DFT results

Task: estimate the Boltzmann equation in r2SCAN result for zinc-blende MgSe.
Answer: off-diagonal fraction κ_OD/κ_L at 300 K (BTE, r2SCAN) 1.00 %, ratio of maximum to minimum directional lattice thermal conductivity at 300 K from the Boltzmann transport equation with the r2SCAN functional 1.00, worst-direction phonon thermal conductivity k_ph at 300 K (Boltzmann transport, r2SCAN) 26.86 W/m·K, mean relative phonon linewidth at 300 K (BTE, r2SCAN) 0.70 % and κ_l,avg at T = 300 K (r²SCAN) 26.9 W/m·K

Task: estimate the r2SCAN+rVV10 result for InBiBa2S5 [Cmc21].
Answer: calculated bandgap energy 1.80 eV
Experiment gives it a band gap of 1.55 eV (UV-vis-NIR optical absorption).

Q: What does r²SCAN give for Sc3Te2Se [C2/m]?
A: The total magnetic moment per atom is 0.00 μB per atom.

Q: What does r2SCANh give for Ti3Sr2O8 [Cmmm]?
A: The high-frequency dielectric constant is 5.47, the lowest optical phonon frequency at Γ is -262 cm⁻¹ and the highest optical phonon frequency for q → 0 including the nonanalytic term is 831 cm⁻¹.

Q: What does r²SCAN give for RuNbB [Pmma]?
A: The width of the photon-energy range with indefinite permittivity is 0.00 eV, the CIE 1976 a,b chroma is 1, the lightness L* is 80.4, the a* (+ red, − green) is 1, the color coordinate b* is 0.0 and the plasma frequency anisotropy ω_p,mid/ω_p,max along the principal axes is 0.54.

Q: What does r2SCAN's bands fitted to HSE06's (with spin-orbit coupling) give for In2CaP2 [P63/mmc]?
A: The HSE06+SOC band gap of the bands used is 1.16 eV.

Q: What does Boltzmann equation in r2SCAN give for Pt2Ho5Te2 [Cmcm] (temperature: 300) (remark: without scattering by electrons; metallic, and in good metals electrons carry most of the heat; the lattice part leaves out scattering by electrons, so may be too high)?
A: The Tr(κ_L)/3 at 300 K from DFT (r2SCAN) and the Boltzmann transport equation is 1.07 W/m·K, the worst-direction phonon thermal conductivity k_ph at 300 K (Boltzmann transport, r2SCAN) is 0.80 W/m·K and the ratio of maximum to minimum directional lattice thermal conductivity at 300 K from the Boltzmann transport equation with the r2SCAN functional is 1.76.

Q: What does Boltzmann equation in r2SCAN give for NdTaO4 [P21/c]?
A: The off-diagonal fraction κ_OD/κ_L at 300 K (BTE, r2SCAN) is 16.42 %, the ratio of maximum to minimum directional lattice thermal conductivity at 300 K from the Boltzmann transport equation with the r2SCAN functional is 2.27, the worst-direction phonon thermal conductivity k_ph at 300 K (Boltzmann transport, r2SCAN) is 1.94 W/m·K, the mean relative phonon linewidth at 300 K (BTE, r2SCAN) is 2.72 % and the κ_l,avg at T = 300 K (r²SCAN) is 3.19 W/m·K.

Task: estimate the r2SCAN+rVV10 result for Mg2NF [I41/amd].
Answer: bulk modulus K 115 GPa

Q: What does r2SCAN+rVV10 give for GaAgTe2 [Ibam]?
A: The bulk modulus K is 28 GPa.
Experimentally, GaAgTe2 (chalcopyrite, I-42d) has a bulk modulus of 35.7 GPa.

Task: estimate the HSE result for huntite-type NdAl3B4O12.
Answer: average volume per atom 9.2 Å³ per atom

Q: What does r²SCAN give for Ho3O4I [Cmcm]?
A: The high-frequency dielectric constant is 4.20, the lowest optical phonon frequency at Γ is 53 cm⁻¹ and the highest optical phonon frequency for q → 0 including the nonanalytic term is 594 cm⁻¹.